In6WO12 (R-3): theory against experiment

Lattice constant a. In the lab it is 9.48 Å (rhombohedral, powder, X-ray diffraction), 9.472 Å (diffraction) and 9.494 Å. Calculations give 9.536 Å with r2SCAN, 9.65 Å with PBE, 9.512 Å with PBEsol and 9.517 Å with HSE06.

Volume. Experiment gives 12.19 Å³/atom (diffraction). Calculations give 12.36 Å³/atom with PET-OMAD-S (machine-learned potential), 12.2 Å³/atom with r²SCANh, 12.31 Å³/atom with SCAN, 12.82 Å³/atom with CHGNet 0.3.0 (machine-learned potential), 12.78 Å³/atom with PBE, 12.64 Å³/atom with TPSS, 12.27 Å³/atom with HSE06, 12.34 Å³/atom with PBEsol, 12.86 Å³/atom with PET-OMat-S (machine-learned potential), 12.32 Å³/atom with r2SCAN, 12.9 Å³/atom with SevenNet-0 (machine-learned potential), 11.98 Å³/atom with HSEsol, 12.65 Å³/atom with SevenNet-l3i5+D3(BJ) (machine-learned potential) and 12.32 Å³/atom with PET-MAD-S 1.6 (machine-learned potential).

Lattice constant c. In the lab it is 8.941 Å (rhombohedral, powder, X-ray diffraction). Calculations give 8.972 Å with r2SCAN, 9.065 Å with PBE, 8.94 Å with PBEsol and 8.95 Å with HSE06.